Computed values

r²SCAN predicts that a magnesium dopant on an indium site (MgIn) (site 6 of 7) in orthorhombic In₇P₄As₂Sb (Imm2) (1/14 substitution) has a calculated largest E_g near the Fermi energy of 0.445 eV and a calculated HOMO-LUMO energy gap ΔE_HL of 0.000 eV.
HSE06+D3(BJ) predicts that Ge substituting for N (site 1 of 2) in AgC4N3 (Ima2) (1 in 12) (remark: doubtful: a hybrid seldom loses a moment, so this one has probably kept a false state from its start) has a calculated largest E_g near the Fermi energy of 2.443 eV, a calculated HOMO-LUMO energy gap ΔE_HL of 0.000 eV, a net magnetic moment of the simulation cell (spin only) of 0.000 Bohr magnetons and a highest spin moment of any atom of 0.000 Bohr magnetons.
HSE gives orthorhombic cadmium metastannate (CdSnO₃) (Pnma) a calculated largest E_g near the Fermi energy of 2.611 eV and a calculated HOMO-LUMO energy gap ΔE_HL of 2.611 eV. In experiments on it, the optical gap is 3.0 eV (at an unstated temperature).
HSE gives W substituting for Cd in zinc-blende CdS (F-43m) (1 in 16) (remark: doubtful: the run may have ended in a false, metastable or unconverged electronic or spin state) a calculated largest E_g near the Fermi energy of 2.109 eV, a calculated HOMO-LUMO energy gap ΔE_HL of 0.000 eV, a net magnetic moment of the simulation cell (spin only) of 0.250 Bohr magnetons and a highest spin moment of any atom of 0.190 Bohr magnetons. In the lab, undoped CdS (sphalerite, F-43m) shows a band gap of 2.42 eV (298 K).
r²SCAN gives trigonal LiLuSTe (P3m1) a calculated largest E_g near the Fermi energy of 2.062 eV and a calculated HOMO-LUMO energy gap ΔE_HL of 2.062 eV.
HSE gives a mercury dopant on a zinc site (HgZn) in orthorhombic silver tetraiodozincate (Ag₂ZnI₄) (Pmn2₁) (1/4 substitution) a calculated largest E_g near the Fermi energy of 2.848 eV and a calculated HOMO-LUMO energy gap ΔE_HL of 2.848 eV.
TM gives monoclinic In₂Al₄PAs₅ (Cm) a calculated largest E_g near the Fermi energy of 1.331 eV and a calculated HOMO-LUMO energy gap ΔE_HL of 1.331 eV.
DD-PBE0 predicts that a mercury dopant on a zinc site (HgZn) in wurtzite-derived Zn₂PN₃ (6.25% Hg doping) has a calculated largest E_g near the Fermi energy of 3.989 eV and a calculated HOMO-LUMO energy gap ΔE_HL of 3.989 eV. Experimentally, undoped Zn2PN3 (Cmc21) has a band gap of 4.2 eV (powder, N K-edge X-ray emission and absorption spectroscopy).
HSE06+D3(BJ) gives a cadmium dopant on a bismuth site (CdBi) in skippenite (Bi₂Se₂Te) (R3̄m) (1/14 substitution) (remark: doubtful: the k-mesh, or the interpolation on it, may be too coarse) a calculated largest E_g near the Fermi energy of 1.302 eV. Experiment gives undoped Bi2Se2Te (alloy, R-3m) a band gap of 0.25 eV (ARPES at 10-80 K).
HSE gives orthorhombic In₄Al₃Sb₇ (Imm2) a calculated largest E_g near the Fermi energy of 1.036 eV and a calculated HOMO-LUMO energy gap ΔE_HL of 1.036 eV.
HSE predicts that an arsenic dopant on a bismuth site (AsBi) in rhombohedral Na₂InBiI₆ (R3) (1/4 substitution) has a calculated largest E_g near the Fermi energy of 1.955 eV and a calculated HOMO-LUMO energy gap ΔE_HL of 1.955 eV.
r2SCAN+SOC predicts that a neutral tin vacancy defect (VSn) in cubic Ba₄PbSn₃O₁₂ (Im3̄m) (40-atom supercell) has a calculated largest E_g near the Fermi energy of 2.153 eV and a calculated HOMO-LUMO energy gap ΔE_HL of 0.000 eV.
HSE gives a neutral S interstitial in InGaZnO4 (R3m) (28-atom cell) a calculated largest E_g near the Fermi energy of 2.256 eV and a calculated HOMO-LUMO energy gap ΔE_HL of 2.256 eV. In the lab, undoped InGaZnO4 (R-3m) shows a band gap of 3.27 eV (powder, optical gap).
HSE predicts that neutral antimony on the bismuth site (SbBi) in orthorhombic Cs₄Cu₂SbBi (Amm2) (32-atom supercell) has a calculated largest E_g near the Fermi energy of 1.607 eV and a calculated HOMO-LUMO energy gap ΔE_HL of 1.607 eV.
HSE gives a phosphorus dopant on a tin site (PSn) (6-fold site) in a sheet of tin sesquioxide (Sn₂O₃) (1/12 substitution) (remark: doubtful: the run may have ended in a false, metastable or unconverged electronic or spin state) a calculated largest E_g near the Fermi energy of 2.082 eV, a net magnetic moment of the simulation cell (spin only) of 0.000 Bohr magnetons and a highest spin moment of any atom of 0.000 Bohr magnetons.
DD-RSH-CAM gives a gold dopant on a titanium site (AuTi) in monoclinic titanium trisulfide (TiS₃) (P2₁/m) (1/8 substitution) a calculated largest E_g near the Fermi energy of 0.662 eV, a calculated HOMO-LUMO energy gap ΔE_HL of 0.518 eV, a net magnetic moment of the simulation cell (spin only) of 1 Bohr magnetons and a highest spin moment of any atom of 0.260 Bohr magnetons. As measured, undoped TiS3 (P21/m) has a band gap of 0.9 eV (77 K, photocurrent spectroscopy).
r2SCAN+rVV10 gives a phosphorus dopant on a sulfur site (PS) in orthorhombic CsLiFeS₂ (Cmme) (1/12 substitution) a calculated largest E_g near the Fermi energy of 0.462 eV and a calculated HOMO-LUMO energy gap ΔE_HL of 0.171 eV.
HSE gives a neutral tellurium vacancy defect (VTe) (site 2 of 7) in rhombohedral Cd₂Zn₅Te₇ (R3m) (42-atom supercell) a calculated largest E_g near the Fermi energy of 1.775 eV and a calculated HOMO-LUMO energy gap ΔE_HL of 1.775 eV.
rev-vdW-DF2 gives Br substituting for Cl (next to 2 Cd) in K2CdCl4 (C2/m) (1 in 16) a calculated largest E_g near the Fermi energy of 3.403 eV and a calculated HOMO-LUMO energy gap ΔE_HL of 3.403 eV.
HSE gives Sb substituting for S (next to 2 Hg and 2 Zn) in HgZn2S3 (Cm) (1 in 15) (remark: doubtful) a calculated largest E_g near the Fermi energy of 0.694 eV.
optB88-vdW gives neutral tellurium on the zinc site (TeZn) (site 2 of 3) in tetragonal Hg₂Zn₅Te₇ (I4̄m2) (28-atom supercell) a calculated largest E_g near the Fermi energy of 0.283 eV and a calculated HOMO-LUMO energy gap ΔE_HL of 0.283 eV.
LDA+U predicts that a gallium dopant on a nickel site (GaNi) (site 2 of 2) in monoclinic nickel tungstate (NiWO₄) (C2/m) (1/4 substitution) has a calculated largest E_g near the Fermi energy of 2.589 eV and a calculated HOMO-LUMO energy gap ΔE_HL of 0.000 eV. In experiments on undoped NiWO4 (wolframite, P2/c), the band gap is 2.97 eV.
LDA+U predicts that Co substituting for Zr in cubic BaZrO3 (Pm-3m) (1 in 8) (remark: doubtful) has a calculated largest E_g near the Fermi energy of 0.982 eV and a calculated HOMO-LUMO energy gap ΔE_HL of 0.141 eV. As measured, undoped BaZrO3 (perovskite, Pm-3m) has a band gap of 5.0 eV (powder, optical spectroscopy).
CAM-B3LYP predicts that a hafnium dopant on a magnesium site (HfMg) in chalcopyrite magnesium germanium phosphide (1/8 substitution) (remark: doubtful: the run may have ended in a false, metastable or unconverged electronic or spin state) has a calculated largest E_g near the Fermi energy of 1.661 eV, a calculated HOMO-LUMO energy gap ΔE_HL of 0.000 eV, a net magnetic moment of the simulation cell (spin only) of 0.250 Bohr magnetons and a highest spin moment of any atom of 0.104 Bohr magnetons. As measured, undoped MgGeP2 (sphalerite, F-43m) has a band gap of 2.0 eV.